{"formula": "Ti4Cd3", "sg": "P6/mmm", "xc": "GGA-PBEsol", "formation energy [eV per atom]": 0.09}
{"formula": "Si7C", "sg": "Pmm2", "xc": "r2SCAN meta-GGA", "unit-cell edge length a [Å]": 3.635, "b-axis length [Å]": 7.352, "lattice parameter c [Å]": 5.170, "density ρ [g cm⁻³]": 2.507, "mean nearest-neighbour (NN) spacing [Å]": 2.137, "shortest Si nearest-neighbour distance [Å]": 1.936}
{"formula": "L12 Pd3Sn", "sg": "Pm-3m", "experiment": "volume 15.61 Å³/atom (diffraction)", "xc": "GAM", "average volume per atom [A^3/atom]": 16.8}
{"formula": "BaAg2S2", "sg": "P-3m1", "experiment": "volume 23.97 Å³/atom (diffraction)", "xc": "DFT-LDA", "average volume per atom [A^3/atom]": 22.2}
{"formula": "calcite CaCO3", "case": "at 7.5 GPa", "experiment": "CaCO3 (R-3c) at ambient pressure: shear modulus 31.8 GPa, Young's modulus 88.3 GPa (polycrystal, pressed powder compact, 8 um particles, extrapolated to zero porosity, beam bending); CaCO3 (calcite, R-3c) at ambient pressure: C11 137 GPa (single crystal, 298 K), C12 54.2 GPa (single crystal), C13 51.2 GPa (single crystal)", "xc": "GGA-PBEsol", "Hill-averaged shear modulus GH [GPa]": 34.20, "E_VRH [GPa]": 93.30, "C11 [GPa]": 206.1, "C12 [GPa]": 103.3, "C13 [GPa]": 95.27}
{"formula": "Ta3W", "sg": "Fm-3m", "case": "on the lattice of V3W", "xc": "r2SCAN meta-GGA", "mean nearest-neighbour (NN) spacing [Å]": 2.622, "average distance from the Ta site to its 8 nearest neighbors [Å]": 2.622}
{"formula": "AsSe", "sg": "R-3m", "experiment": "AsSe (P21/c): volume 26.61 Å³/atom (diffraction)", "xc": "vdW-DF3-opt2", "average volume per atom [A^3/atom]": 21.7}
{"formula": "Tl3AsSe3", "sg": "R3m", "case": "at 1.5 GPa", "experiment": "Tl3AsSe3 (R3m) at ambient pressure: volume 28.50 Å³/atom (diffraction)", "xc": "DFT-LDA", "average volume per atom [A^3/atom]": 25.4}
{"formula": "MgHg3SSe2Te", "sg": "Cm", "case": "-2.4% biaxial strain in the (100) plane", "xc": "GGA-PBEsol", "min. optical phonon freq. at Γ (imag. as negative) [cm⁻¹]": 20.10}
{"formula": "Sr2H4SeS3", "sg": "Cm", "case": "-1% uniaxial strain along [001]", "xc": "HSE06+D3(BJ)", "min. optical phonon freq. at Γ (imag. as negative) [cm⁻¹]": 11.32}
{"formula": "InGaScP3", "sg": "P63mc", "case": "on the lattice of InGaAlP3", "xc": "HSE06 hybrid DFT", "theoretical bandgap [eV]": 1.57}
{"formula": "cinnabar-type HgSe", "sg": "P3221", "case": "+3% biaxial strain in the (11-20) plane", "experiment": "unstrained HgSe (F-43m): volume 28.07 Å³/atom (diffraction)", "xc": "r2SCAN+D3(BJ)-ATM", "average volume per atom [A^3/atom]": 27.9}
{"formula": "Ga3B2NAs4", "sg": "R3m", "xc": "MACE-MPA-0 (machine-learned potential)", "remark": "without LO-TO splitting", "highest Γ-point phonon frequency [cm⁻¹]": 447}
{"formula": "HfNbSi", "sg": "Ima2", "xc": "PET-OMat-S (machine-learned potential)", "remark": "without LO-TO splitting", "highest Γ-point phonon frequency [cm⁻¹]": 368}
{"formula": "InBiSe2", "sg": "R3m", "xc": "mBEEF", "average volume per atom [A^3/atom]": 31.4}
{"formula": "TaIrCoAl", "sg": "R3m", "xc": "HISS", "magnetic moment per atom [μ_B/atom]": 0.00}
{"formula": "PbO2", "sg": "Pnnm", "case": "at 4.5 GPa", "experiment": "PbO2 (β, P42/mnm) at ambient pressure: optical gap 1.7 eV", "xc": "DFT-LDA", "theoretical bandgap [eV]": 0.33}
{"formula": "ordered Zn0.25Hg0.75Se", "sg": "Amm2", "xc": "GGA-PBEsol", "average volume per atom [A^3/atom]": 27.3}
{"formula": "Mn2SnS4", "sg": "Cmmm", "xc": "GGA-PBEsol", "remark": "without LO-TO splitting", "highest Γ-point phonon frequency [cm⁻¹]": 303}
{"formula": "Ga4BAs5", "sg": "R3m", "case": "+0.5% uniaxial strain along [11-20]", "xc": "HSE06 hybrid DFT", "average volume per atom [A^3/atom]": 21.1}
{"formula": "ordered AlP0.6As0.4", "sg": "I-4m2", "xc": "r2SCAN meta-GGA", "C13 [GPa]": 62.64, "C33 [GPa]": 129.3, "C44 [GPa]": 63.82, "Poisson's ratio from the Hill-averaged bulk and shear moduli": 0.257, "HV (empirical estimate) [GPa]": 7.454, "polycrystalline longitudinal sound velocity [km/s]": 7.175}
{"formula": "LiGaS2", "sg": "I-42d", "xc": "GGA-PBEsol", "direction-averaged hole mass mh (harmonic mean) [m_0]": 0.581, "Hill-averaged shear modulus GH [GPa]": 21.60, "E_VRH [GPa]": 56.17, "C11 [GPa]": 66.20, "C12 [GPa]": 30.59}
{"formula": "WAlO4", "sg": "Cmmm", "case": "-2% biaxial strain in the (001) plane", "xc": "HSE06 hybrid DFT", "theoretical bandgap [eV]": 0.00}
{"formula": "Al2In2BiAsSb2", "sg": "Fmm2", "xc": "GGA-PBEsol", "average volume per atom [A^3/atom]": 30.7}